Computed values

crystal	symmetry	system	functional	remark	calculated electronic band gap [eV]	lab value
scandium aluminate	R-3	-	DD-RSH-CAM	-	8.11	-
ordered Mg0.5Zn0.5Se	Pmn21	-	hybrid DFT (HSE06)	-	2.98	-
K2Sn2O3	I213	-	an optimally tuned hybrid with spin-orbit coupling	-	2.42	-
Bi2ThO4Te	P4/mmm	-	hybrid DFT (HSE06)	without spin-orbit coupling	0.25	-
Na13Ta3W2Se20	Cc	-	hybrid DFT (HSE06)	-	1.78	-
Li3Cu3Zn2Al6SeS13	P2	-	hybrid DFT (HSE06)	-	3.08	-
Li2MgSn2Se4	R3m	-	G0W0 with spin-orbit coupling	-	1.00	-
CuGa3Se5	C222	-	r²SCAN+rVV10	-	0.19	CuGa3Se5 (phase not stated): band gap 1.82 eV
Al7Ti7GeBO28	P1	no spin	hybrid DFT (HSE06)	-	5.20	-
lithium indium oxide	I41/amd	-	hybrid DFT (HSE06)	-	3.39	optical gap 4.0 eV (from a Tauc plot, at an unstated temperature, by diffuse reflectance, on a powder)
MgNi3O4	P63mc	-	r²SCAN+U	-	2.12	-
Cd4Se3S5	R3	-	G0W0 with spin-orbit coupling	-	2.05	-